Calculated properties

compound; symmetry; system; method; remark; result; experimental value
CrB-type YSi; Cmcm; -0.8% uniaxial strain along [100]; r²SCAN; -; mean atomic volume 21.6 A^3/atom; -
Al3P2As; C222; -; PET-OMAD-S (machine-learned potential); -; bulk elastic modulus 78 GPa; -
Ti2NbAu; Fm-3m; -; WC+SOC; -; calculated band gap 0.00 eV; -
zinc blende InBi; -; -; HSE; -; N(E) within ~0.4 eV of E_F 0.065 states/eV per atom; -
TiRu3; Pm-3m; -; GGA-PBEsol; -; "C44 152.9 GPa; VRH Poisson's ratio 0.313; isotropic aggregate V_P 6.395 km s⁻¹; transverse sound velocity v_t of the polycrystalline aggregate 3.336 km s⁻¹; θ_D^el 463.6 K"; -
In2AlGaS4; C2; -; GGA-PBEsol; -; enthalpy of formation -0.68 eV atom⁻¹; -
CaRhCoP2; I-4m2; +4.5% shear strain between [110] and [001]; GGA-PBEsol; -; lowest zone-center optical phonon frequency (negative if imaginary) 138.7 cm-1; -
CdCN2; R-3m; -; r2SCAN+rVV10; -; calculated band gap 2.75 eV; -
Ba2YO3F; P4/nmm; -; HSEsol; -; mean atomic volume 18.0 A^3/atom; -
CsTaAs2; I-42d; -; HSE; without LO-TO splitting; highest phonon wavenumber at q = 0 (without LO–TO splitting) 325 cm-1; -
SnSiGe4N8; Pm; -; HSE; -; "isotropic aggregate V_P 7.237 km s⁻¹; transverse sound velocity v_t of the polycrystalline aggregate 3.895 km s⁻¹; θ_D^el 556.6 K"; -
HgAsP; R3m; -; MACE-MPA-0 (machine-learned potential); doubtful: it relaxed to a cell whose proportions differ from the given one's by over 8%; "polycrystalline shear modulus in the Voigt-Reuss-Hill approximation 10.51 GPa; Young's modulus E in the Hill approximation 27.53 GPa; C11 72.22 GPa; C12 25.71 GPa; C13 8.84 GPa; C33 23.94 GPa"; -
Pt8NiPd; P4/m; -1.6% biaxial strain in the (001) plane; HSEsol; -; net spin moment 0.51 μB/atom; -
Mg2SiO4; Cmc21; -; GGA-PBEsol; -; enthalpy of formation -2.72 eV atom⁻¹; Mg2SiO4 (Pnma): formation enthalpy -2174 kJ/mol (298 K)
CuInGeTe3Se; P1; -; PET-OMAD-S (machine-learned potential); -; lowest zone-center optical phonon frequency (negative if imaginary) 50.59 cm-1; -
LaAu2Zn2; I4/mmm; -; HISS+SOC; -; mean atomic volume 21.0 A^3/atom; -
wolframite-type GaTaO4; P2/c; -2.4% biaxial strain in the (001) plane; MACE-MPA-0+D3(BJ) (machine-learned potential); -; mean atomic volume 10.5 A^3/atom; -
Y2AuIn; P4/mmm; -; BLYP; -; N(E) within ~0.2 eV of E_F 0.640 states/eV per atom; -
CaB2SnO6; R-3c; -; HISS+SOC; -; calculated band gap 7.15 eV; -
SnO2; P21; -; HSE; doubtful: this method may have relaxed the cell to another structure than the given one; mean atomic volume 23.8 A^3/atom; SnO2 (P42/mnm): volume 11.92 Å³/atom (diffraction)
CdCo3Al2; P4/mmm; -; GGA-PBEsol; -; "lowest zone-center optical phonon frequency (negative if imaginary) 125.8 cm-1; basal-plane resistivity due to electron-phonon scattering at 300 K 7.710 μΩ-cm; phonon-limited electrical resistivity ρ_c at 300 K 11.24 μΩ-cm; electron-phonon coupling constant λ 0.102; electron mean free path at 300 K 19.36 nm"; -
Mg2CdHgZn2Te6; P2; -; r²SCAN; -; electron band mass 0.10 m0; -
PbCl4; I-42m; -; sX-LDA; without LO-TO splitting; highest phonon wavenumber at q = 0 (without LO–TO splitting) 347 cm-1; -
YCd2BiO6; R3; -; HISS; without LO-TO splitting; highest phonon wavenumber at q = 0 (without LO–TO splitting) 690 cm-1; -